r²SCAN run on tetragonal Ti3PtO in I4/mcm finished: mass density = 8.67 g/cm³, decomposition energy (negative if stable) = -8 meV atom⁻¹, cohesive energy (E_coh) = 6.15 eV per atom, N(E_F) = 0.71 per eV per atom
r²SCAN run on rock salt YbAs finished: calculated band gap = 0.00 eV; vs experiment: band gap = 0 eV (a metal, no gap)
r²SCAN run on orthorhombic NaMnTe2 in I212121 finished: net spin moment = 0.00 μB per atom
HSE run on tetragonal RbLa(O2)2 in I-42d finished: cell volume per atom = 18.5 Å3/atom
r²SCAN run on rhombohedral Mn2Fe4GeSi in R-3m finished: calculated band gap = 0.00 eV
rev-vdW-DF2 run on rhombohedral GeSiH2F6 in R3m finished: cell volume per atom = 15.7 Å3/atom
r2SCAN+rVV10 run on trigonal Zr2CCl2 in P-3m1, NSP calculation finished: cell volume per atom = 18.3 Å3/atom
GGA-PBE run on AcRh2Zn2 in I4/mmm finished: net spin moment = 0.00 μB per atom
r2SCAN+U run on trigonal Cs2Os2Mo6O27 in P-3 finished: cell volume per atom = 20.0 Å3/atom
r²SCAN run on CoBeSi in I4mm finished: cell volume per atom = 9.7 Å3/atom
r²SCAN run on monoclinic NiAsP in Cc finished: mass density = 5.63 g/cm³, decomposition energy (negative if stable) = 79 meV atom⁻¹, cohesive energy (E_coh) = 3.91 eV per atom
r2SCAN+U run on Li4Fe3O8 in P4132 finished: calculated band gap = 0.73 eV
HSE run on monoclinic Hg2B2O5 in P21/m finished: calculated band gap = 3.49 eV
r²SCAN run on GdAgSn2 in P4/mmm finished: bulk modulus B_0 = 69 GPa
a learned potential, which relaxed it where DFT didn't run on cubic Li6CuZn in Fm-3m finished: MLIP-optimized volume = 16.09 Å3/atom, formation energy (MLIP relaxation, no DFT) = 0.004 eV per atom, energy above hull (E_hull) from relaxation with only a machine learning interatomic potential = 51 meV atom⁻¹
HSE run on orthorhombic Cs2HfP2 in Ibam finished: calculated band gap = 1.35 eV
r2SCAN+rVV10 run on tetragonal NaAlS2 in I4/mcm finished: cell volume per atom = 19.6 Å3/atom
r²SCAN run on monoclinic FeNiSi2 in P21 finished: G = 127 GPa, elastic modulus = 315 GPa
r2SCAN+U+rVV10 run on triclinic Mn2CrBrCl5 in P1 (remark: the magnetic order is undecided) finished: net spin moment = 0.00 μB per atom
r2SCAN+U run on monoclinic Lu2CoIrO6 in P21/c finished: G = 56 GPa, elastic modulus = 151 GPa
GGA-PBE run on orthorhombic TaPd2 in Immm finished: cell volume per atom = 15.9 Å3/atom; vs experiment: volume = 15.36 Å³/atom (diffraction)
r²SCAN run on rhombohedral Li4SrEuPb2 in R-3m finished: bulk modulus B_0 = 31 GPa
PBEsol+DMFT at 600 K run on hexagonal BaVO3 in P63/mmc, double counting: following, kelvin: 600 finished: magnetic-ion character at the poorer band edge in DMFT, set to 0 if gapless or if a wide band determines the gap = 0.0 %
r2SCAN+rVV10 run on PbCu2Sc2O5 in P21/m finished: cell volume per atom = 14.3 Å3/atom
r²SCAN run on quaternary Heusler TiFeCoAl finished: net spin moment = 0.00 μB per atom
r2SCAN+rVV10 run on tetragonal NaSn2Cl5 in I4/mcm finished: enthalpy of formation = -1.41 eV per atom
r2SCAN+rVV10 run on KB5O6(OH)4·2H2O in Aea2 finished: mass density = 1.82 g/cm³, cohesive energy (E_coh) = 5.19 eV per atom; vs experiment: density = 1.74 g/cm³ (orthorhombic, single crystal, 298 K)
GGA-PBE run on tetragonal LiZrTiSi2 in P42/mnm finished: enthalpy of formation = -0.55 eV per atom
GGA-PBE run on hexagonal Sc6FeSb2 in P-62m finished: net spin moment = 0.00 μB per atom
r²SCAN run on orthorhombic MnZrF6 in Imma finished: cell volume per atom = 21.8 Å3/atom
GGA-PBE run on monoclinic Cs2ZnSn4 in P2/c finished: calculated lowest direct bandgap = 1.04 eV
GGA-PBE run on tetragonal HfTaGe in I4/mmm finished: cell volume per atom = 18.5 Å3/atom